## MnSbS2Br (space group C2/m), -1% biaxial strain in the (001) plane
PBEsol results
max. atomic spin moment m_s: 4.309 μ_B
energy difference ΔE with respect to the unstrained lattice: 1.408 meV/atom
average in-plane stress (tensile positive): -0.983 GPa

## ScInSe2 (space group P-3m1)
PET-MAD-S 1.6 (machine-learned potential) results
remark: without LO-TO splitting
maximum zone-center phonon frequency (no LO-TO splitting): 269 cm^-1

## YCuTe2 (space group P-3m1)
B1WC results
calculated minimum direct band gap: 1.509 eV

## Pb2RuTaO6 (space group P4/mmm), +2% biaxial strain in the (110) plane
optB88-vdW results
magnetic moment: 0.10 μ_B/atom

## CsCuO (space group I4/mmm)
CAM-B3LYP results
volume per atom: 25.4 Å^3/atom
experimental value: CsCuO (Ama2): volume 25.60 Å³/atom (diffraction)

## ScSiNO2 (space group Imma)
PBEsol results
harmonic average of the effective mass of holes over crystal directions: 0.567 m₀

## CdPb4SeTe4 (space group Imm2)
r2SCAN results
volume per atom: 33.6 Å^3/atom

## C16H4Br4N4 (space group P-1)
r²SCAN+D3(BJ) results
remark: doubtful
harmonic average of the effective mass of holes over crystal directions: 1.014 m₀